1. ZnGeO3 ilmenite: PBE0-1/3 calculated widest gap in the density of states around EF 6.233 eV, calculated E_LUMO − E_HOMO 6.233 eV
2. CsKSe5 (space group Cm), neutral vacancy on the Se sublattice (site 2 of 3), 28 atoms per supercell: HSE06 calculated widest gap in the density of states around EF 1.661 eV, calculated E_LUMO − E_HOMO 1.661 eV
3. Ca2Al2O5 (space group Ima2), Ta substituting for Ca, 1 in 8: DD-RSH-CAM (remark: doubtful) calculated widest gap in the density of states around EF 3.606 eV
4. Y3Sc2InN6 (space group P4mm), neutral Sc antisite on the Y site (site 1 of 3), 48 atoms per supercell: r2SCAN+D3(BJ) calculated widest gap in the density of states around EF 0.624 eV, calculated E_LUMO − E_HOMO 0.624 eV
5. α-Sr2CuB2O6, neutral vacancy on the O sublattice (site 1 of 3), 44 atoms per supercell: HSE06 (remark: doubtful) calculated widest gap in the density of states around EF 2.558 eV
6. geikielite (MgTiO3) (space group R-3), Be on the Mg site, 1 in every 8 substituted: HSE06 calculated widest gap in the density of states around EF 5.159 eV, calculated E_LUMO − E_HOMO 5.159 eV; vs experimental value: undoped MgTiO3 (R-3): band gap 3.7 eV (298 K)
7. Cu2CdSiS3Se (space group Cm), Te on the S site (site 1 of 2), 1 in every 12 substituted: r2SCAN50+SOC calculated widest gap in the density of states around EF 4.435 eV, calculated E_LUMO − E_HOMO 4.435 eV
8. CdCN2 (space group R-3m), Sn on the Cd site, 1 in every 8 substituted: HSE06 calculated widest gap in the density of states around EF 2.745 eV, calculated E_LUMO − E_HOMO 2.745 eV
9. MgSnO2 (space group Pmm2), Sb on the Sn site (site 1 of 2), 1 in every 6 substituted: r2SCAN+rVV10 calculated widest gap in the density of states around EF 1.191 eV, calculated E_LUMO − E_HOMO 0.000 eV
10. K2AgCuTe2 (space group P-6m2), Ra substituting for K, 1 in 8: r2SCAN+rVV10 calculated widest gap in the density of states around EF 0.839 eV, calculated E_LUMO − E_HOMO 0.000 eV
11. Mg2ZnS3 (space group Cc), Cd on the Zn site, 1 in every 6 substituted: HSE06 calculated widest gap in the density of states around EF 3.971 eV, calculated E_LUMO − E_HOMO 3.971 eV
12. In2GaAlP4 (space group I-42m): HSE06 calculated widest gap in the density of states around EF 2.218 eV, calculated E_LUMO − E_HOMO 2.218 eV; vs experimental value: Al0.25Ga0.25In0.5P (alloy, F-43m): band gap 2.25 eV (disordered alloy, at direct-indirect crossover composition)
13. Hf2SnGeO8 (space group Cmm2): MS-B86bl calculated widest gap in the density of states around EF 2.929 eV, calculated E_LUMO − E_HOMO 2.929 eV
14. Sr2GeO4 (space group P2_1/c), H on the O site (site 3 of 4), 1 in every 16 substituted: HSEsol calculated widest gap in the density of states around EF 3.018 eV, calculated E_LUMO − E_HOMO 1.601 eV, net spin magnetization integrated over the cell 1 μ_B, largest single-site spin moment (m_max) 0.211 μ_B
15. ScIn2N3 (space group P3m1), neutral vacancy on the In sublattice (site 2 of 2), 24 atoms per supercell: r²SCAN (remark: doubtful) calculated widest gap in the density of states around EF 0.526 eV
16. Ba4SrO5 (space group I4/m): LDA calculated widest gap in the density of states around EF 2.055 eV, calculated E_LUMO − E_HOMO 2.055 eV
17. orthorhombic AgCNS (space group Pnnm), W on the Ag site, 1 in every 8 substituted: HSE06 (remark: doubtful: a hybrid seldom loses a moment, so this one has probably kept a false state from its start) calculated widest gap in the density of states around EF 1.763 eV, calculated E_LUMO − E_HOMO 0.000 eV, net spin magnetization integrated over the cell 0.000 μ_B, largest single-site spin moment (m_max) 0.000 μ_B; vs experimental value: AgCNS (C2/c): band gap 3.4 eV (powder, nanostructure, diffuse reflectance)
18. ZrSn3S6Se2 (space group P3m1): r2SCAN+D3(BJ) calculated widest gap in the density of states around EF 0.766 eV, calculated E_LUMO − E_HOMO 0.766 eV
19. orthorhombic BeSiN2 (space group Pna21), In substituting for Si, 1 in 8: PBEsol (remark: doubtful: the cell isn't fully relaxed) calculated widest gap in the density of states around EF 4.705 eV, calculated E_LUMO − E_HOMO 0.000 eV
20. BeP2 (space group C2/c), B on the Be site (site 2 of 2), 1 in every 8 substituted: HSE06 calculated widest gap in the density of states around EF 0.964 eV, calculated E_LUMO − E_HOMO 0.000 eV
21. LaH2I (space group P-3m1): LDA calculated widest gap in the density of states around EF 1.908 eV, calculated E_LUMO − E_HOMO 1.908 eV
22. GaAl2As3 (space group Pm), Zn substituting for Al (site 4 of 4), 25% Zn: rSCAN calculated widest gap in the density of states around EF 1.472 eV, calculated E_LUMO − E_HOMO 0.000 eV
23. GaAl5As3Sb3 (space group Pm), neutral Sb vacancy (site 2 of 3), 24-atom cell: HSE06 calculated widest gap in the density of states around EF 0.202 eV, calculated E_LUMO − E_HOMO 0.000 eV
24. Ag4Hg2Ge2PS7 (space group C2), intermediate defect pair: HSE06 (remark: doubtful) calculated widest gap in the density of states around EF 0.568 eV
25. cotunnite HfO2 (space group Pnma), W on the Hf site, 1 in every 8 substituted: DD-PBE0 (remark: doubtful) calculated widest gap in the density of states around EF 2.337 eV; vs experimental value: undoped HfO2 (monoclinic, P21/c): band gap 5.7 eV
26. double perovskite Sr2CaMoO6, vanadium on the Mo site, 1 in every 4 substituted: HSE06 calculated widest gap in the density of states around EF 2.454 eV, calculated E_LUMO − E_HOMO 1.042 eV, net spin magnetization integrated over the cell 1 μ_B, largest single-site spin moment (m_max) 0.273 μ_B; vs experimental value: undoped Sr2CaMoO6 (P21/c): optical gap 2.7 eV (at room temperature, from the onset of optical absorption)
27. KIn2ClBr2 (space group I4/mmm), Sr on the K site, 1 in every 5 substituted: HSE06 calculated widest gap in the density of states around EF 2.321 eV, calculated E_LUMO − E_HOMO 0.000 eV
28. Al5P4As (space group Cm): DD-r2SCANH calculated widest gap in the density of states around EF 2.513 eV, calculated E_LUMO − E_HOMO 2.513 eV
29. Mg5ZnO6 (space group P4/mmm), In substituting for Zn, 1 in 4: PBEsol calculated widest gap in the density of states around EF 2.285 eV, calculated E_LUMO − E_HOMO 0.000 eV
30. InGa3Al2N6 (space group C222), Mg on the Al site, 1 in every 4 substituted: HSE06 calculated widest gap in the density of states around EF 2.820 eV, calculated E_LUMO − E_HOMO 0.000 eV
31. CdAl2S3Se (space group P1), Br on the Se site, 1 in every 5 substituted: r²SCAN calculated widest gap in the density of states around EF 2.823 eV, calculated E_LUMO − E_HOMO 0.000 eV
32. In2Al2AsSb3 (space group P3m1), neutral As antisite on the Sb site (site 1 of 3), 32 atoms per supercell: HSE06 calculated widest gap in the density of states around EF 0.361 eV, calculated E_LUMO − E_HOMO 0.361 eV